{"formula": "Pd5ZnS", "sg": "P4/mmm", "xc": "anisotropic Eliashberg theory in r2SCAN", "T_c (anisotropic Eliashberg, r2SCAN, any SOC correction included) [K]": 0.0}
{"formula": "argutite (GeO2)", "xc": "Boltzmann equation in the hybrid HSE06", "fractional contribution of the wave-like channel to κ_ph at T = 300 K (BTE, HSE06 force constants) [%]": 1.00, "max/min LTC anisotropy at 300 K (DFT-HSE06 + BTE)": 1.64, "lowest principal lattice thermal conductivity (LTC) at 300 K from an HSE06 phonon BTE calculation [W/mK]": 38.29, "phonon ⟨Γ/ω⟩ at 300 K (HSE06, BTE) [%]": 0.90, "average lattice thermal conductivity at 300 K (HSE06) [W/mK]": 46.5, "experiment": "GeO2 (P42/mnm): thermal conductivity 52.9 W/(m K) (film, 1100 nm, along c, 300 K, time-domain thermoreflectance)"}
{"formula": "SrCaNi(PO4)2", "sg": "P-1, no. 2", "xc": "r2SCAN+U", "net spin moment [μ_B/atom]": 0.00}
{"formula": "CuZn2AlTe4", "sg": "I-42m, no. 121", "xc": "Boltzmann equation in r2SCAN", "Wigner coherence term as a fraction of the total lattice thermal conductivity at 300 K (r2SCAN, Boltzmann transport) [%]": 0.90, "ratio of maximum to minimum directional lattice thermal conductivity at 300 K from the Boltzmann transport equation with the r2SCAN functional": 1.01, "κ_lat along the lowest-conductivity axis (T = 300 K, BTE, r²SCAN) [W/mK]": 11.22, "r2SCAN BTE mode-averaged phonon linewidth normalized by frequency at 300 K [%]": 1.04, "κ_l,avg (300 K, phonon BTE, r2SCAN) [W/mK]": 11.26}
{"formula": "chalcopyrite ZnGeP2", "case": "gap: own, wavelength: 589, thickness: 500", "xc": "r2SCAN with independent particles and r2SCANh's gap, where absorption reaches 1 per μm", "remark": "by direct transitions alone, 0.54 eV above the indirect gap", "threshold energy hν for an absorption coefficient of 1 per micron [eV]": 2.47}
{"formula": "LaGaSe2(001) slab", "sg": "Pm, no. 6", "xc": "r2SCAN", "remark": "may be polar", "specific surface energy [J m-2]": 0.62}
{"formula": "Er3TlS(203) slab", "sg": "Pnma, no. 62", "xc": "r2SCAN", "work function [eV]": 3.36}
{"formula": "Mn5V4O12", "sg": "C2/c, no. 15", "xc": "r2SCAN+U", "site magnetic moment (max.) [μB]": 4.01, "saturation magnetic polarisation J_s [T]": 0.15, "energy change from FM to the most stable non-FM ordering [meV per magnetic atom]": -21}